tetragonal Ti$_{2}$Mn$_{2}$VFeAl$_{2}$ [P$\bar{4}$m2, No. 115] was studied in vdW-DF-C09 (remark: doubtful: it includes the strain energy of another functional's geometry), where its formation energy per atom equals -0.19 eV atom⁻¹. Within LDA, trigonal In$_{2}$GeSTe$_{2}$ [P3m1, No. 156] (remark: doubtful: it includes the strain energy of another functional's geometry) is found to have a formation energy per atom of -0.23 eV atom⁻¹. Within HSE06+D3, orthorhombic sulphur dioxide [Aea2, No. 41] (P = 6 GPa) is found to have a calculated direct band gap of 4.731 eV and a hole effective mass (harmonic mean over directions) of 1.359 m_0. Within r²SCAN, MnRu3 [Pmmn] (+1.2% biaxial strain in the (001) plane) is found to have a volume per atom of 13.0 Å³ per atom. Within PBEsol+DMFT, rutile VO2 [P42/mnm] is found to have a largest persistent d-electron local moment in the paramagnet of 0.661 μ_B, a largest instantaneous d-shell magnetic moment of 1.575 μ_B and a quasiparticle mass renormalisation of 2.015. monoclinic Sr$_{2}$LuBiO$_{6}$ [C2/m, No. 12] (under biaxial strain of +1.6% in the (010) plane, other dimensions fixed) was studied in r²SCAN (remark: doubtful), where its effective mass of electrons equals 0.43 m_0. Within SevenNet-0+D3(BJ) (machine-learned potential), tetragonal Ba$_{2}$Ag$_{2}$ZnO$_{2}$Te$_{2}$ [I4/mmm, No. 139] is found to have a bulk modulus B of 57 GPa. trigonal Ni$_{2}$Co$_{4}$Al$_{3}$ [P$\bar{3}$m1, No. 164] was studied in GGA-PBEsol, where its aggregate shear-wave velocity V$_{S}$ equals 2.636 km/s and its Debye temperature from elastic constants equals 395.3 K. rhombohedral Mg$_{2}$Y$_{2}$Pt$_{3}$ [R$\bar{3}$m, No. 166] was studied in PET-OMat-S (machine-learned potential), where its bulk modulus B equals 86 GPa. trigonal NbMo$_{3}$Se$_{7}$Te [P3m1, No. 156] (biaxial ε$_{∥}$ = +2%, (0001) plane) was studied in GFN1-xTB (tight binding), where its strain energy equals 6.362 meV/atom and its mean in-plane stress σ$_{∥}$ (positive = tensile) equals 2.550 GPa. Within WC, orthorhombic Cu$_{6}$GaSb [Pmm2, No. 25] is found to have a density of electronic states g(E) within roughly 0.2 eV on either side of the Fermi level of 0.271 states/eV per atom. Sc2CuC2 [C2/m] was studied in r²SCAN, where its density equals 4.277 g/cm^3, its average nearest-neighbor distance equals 2.036 Å, its lattice parameter a equals 10.33 Å, its b-axis length equals 4.678 Å, its c equals 6.574 Å and its conventional unit-cell parameter β equals 119.8 °. rhombohedral SnSiO$_{3}$ [R3m, No. 160] was studied in M11, where its calculated bandgap equals 8.31 eV. Within LAK, δ-AuSn [P6$_{3}$/mmc, No. 194] (uniaxial [0001] strain of -1.5%) is found to have a volume per atom of 24.7 Å³ per atom. In the lab, unstrained AuSn (P63/mmc) shows a volume of 22.35 Å³/atom (diffraction). Within HSE, orthorhombic GeN [Pnnm, No. 58] (remark: doubtful: the cell may not be fully relaxed) is found to have a calculated bandgap of 2.00 eV. tetragonal CdPb$_{4}$Se$_{5}$ [I4/mmm, No. 139] (biaxial ε$_{∥}$ = +2%, (110) plane) was studied in HSE, where its ε$_{⊥}$ (normal to the (110) plane) equals -0.283 %. orthorhombic MnFePtPd [Imm2, No. 44] was studied in optB88-vdW, where its magnetization M equals 0.00 μ_B/atom. hexagonal Li$_{6}$AsSb [P$\bar{6}$m2, No. 187] was studied in HSEsol, where its calculated direct band gap equals 2.217 eV and its hole effective mass (harmonic mean over directions) equals 0.407 m_0. Within GGA-PBEsol, Pb7Si [P-4m2] is found to have a volume per atom of 38.0 Å³ per atom. Within SCAN+rVV10, cubic PZO is found to have a formation energy per atom of -2.73 eV atom⁻¹. Within TM, orthorhombic magnesium aluminate [Cmcm, No. 63] is found to have a calculated direct band gap of 5.382 eV. trigonal TaNb$_{2}$MoCo$_{8}$ [P3m1, No. 156] (P = 5 GPa) was studied in r²SCAN, where its density of electronic states g(E) within roughly 0.4 eV on either side of the Fermi level equals 1.134 states/eV per atom, its spin polarization near E$_{F}$ equals -24.50 % and its largest local magnetic moment (spin contribution) equals 1.722 μ_B. Zr3RuZn2 [I4/mmm] (I4/mmm order with 67% unlike pairs) was studied in r²SCAN+SOC (remark: doubtful: it includes the strain energy of another functional's geometry), where its relative energy vs. P4/mmm ordering equals 48.98 meV/atom. Within PET-MAD-S 1.6 (machine-learned potential), tetragonal SrMg$_{2}$SnGe [I4mm, No. 107] is found to have a volume per atom of 25.5 Å³ per atom. tetragonal Fe$_{6}$TlSn [P4/mmm, No. 123] (ferromagnetic) was studied in GGA-PBEsol, where its density of electronic states g(E) within roughly 0.2 eV on either side of the Fermi level equals 0.914 states/eV per atom, its spin polarization near E$_{F}$ equals -45.42 % and its largest local magnetic moment (spin contribution) equals 2.557 μ_B. Within OFR2, trigonal Ti$_{3}$IrCo$_{2}$ [P$\bar{3}$m1, No. 164] is found to have a magnetization M of 0.44 μ_B/atom. SiSn [P63mc] was studied in GFN1-xTB (tight binding), where its lowest Γ-point phonon frequency excluding acoustic modes (imaginary reported as negative) equals 25.23 cm^-1. Within r²SCAN, ZnCd4S4Se [P1] (-1.5% uniaxial strain along [010], other dimensions held) is found to have a calculated bandgap of 1.57 eV. Ag3Sn [P63/mmc] was studied in GGA-PBEsol, where its formation energy per atom equals -0.05 eV atom⁻¹. In experiments on Ag3Sn (Pmmn), the formation enthalpy is -18.8 kJ/mol (extrapolated from measurements at 327 to 427 K, at 298 K, by electromotive force measurements). Within PET-MAD-S 1.6 (machine-learned potential), rhombohedral TaV$_{2}$C$_{2}$ [R$\bar{3}$m, No. 166] is found to have an elastic stiffness constant C$_{44}$ of 133.7 GPa, a Hill-averaged Poisson ratio of 0.211, a polycrystalline longitudinal elastic wave velocity v$_{l}$ of 6.984 km/s, an aggregate shear-wave velocity V$_{S}$ of 4.225 km/s and a Debye temperature from elastic constants of 625.7 K. Within HSEsol, monoclinic C$_{8}$H$_{2}$F$_{4}$Se$_{4}$ [C2/m, No. 12] (P = 4.5 GPa) is found to have a calculated direct band gap of 2.131 eV. Within r²SCAN, tetragonal silver bismuth telluride [I$\bar{4}$2d, No. 122] (remark: doubtful: the cell is unstable against strain in DFT) is found to have an elastic stiffness constant C$_{11}$ of 39.80 GPa, an elastic stiffness constant C$_{12}$ of 34.67 GPa, an elastic stiffness constant C$_{13}$ of 34.39 GPa, an elastic stiffness constant C$_{33}$ of 41.65 GPa and an elastic stiffness constant C$_{44}$ of -32.57 GPa.